Simulation summary

- Fe3Pt2Ni5 (C2/m): EAM (force field) atomic volume 12 A^3/atom
- NiCuAl2 (P4/mmm, #123), +1.2% biaxial strain in the (001) plane: PW91 atomic volume 13 A^3/atom
- ordered Hf0.8Zr0.2N (I4/mmm, #139), -2% biaxial strain in the (001) plane: DFT-LDA atomic volume 11 A^3/atom
- NiCu5Al2 (R-3m), -3% biaxial strain in the (11-20) plane: MACE-MPA-0 (machine-learned potential) atomic volume 12 A^3/atom
- MgZnSiO4 (I212121, #24), +0.5% uniaxial strain along [010]: GGA-PBEsol atomic volume 11 A^3/atom
- LiMgPdSn (F-43m, #216): GGA-PBEsol atomic volume 17 A^3/atom; vs expt.: volume = 16.54 Å³/atom (diffraction)
- Sc3SnC (Pm-3m): r²SCAN atomic volume 19 A^3/atom
- ordered InP0.5As0.5 (P-4m2, #115): GFN1-xTB (tight binding) atomic volume 27 A^3/atom
- Ni2Al5 (I4/mmm, #139), +1.2% uniaxial strain along [110]: GGA-PBE atomic volume 14 A^3/atom
- AlNbC2 (P63mc, #186): GGA-PBEsol atomic volume 13 A^3/atom
- GeTi3O8 (P312, #149), -4.5% uniaxial strain along [0001]: GGA-PBEsol atomic volume 23 A^3/atom
- Al5NP3As (Imm2, #44): GGA-PBEsol atomic volume 18 A^3/atom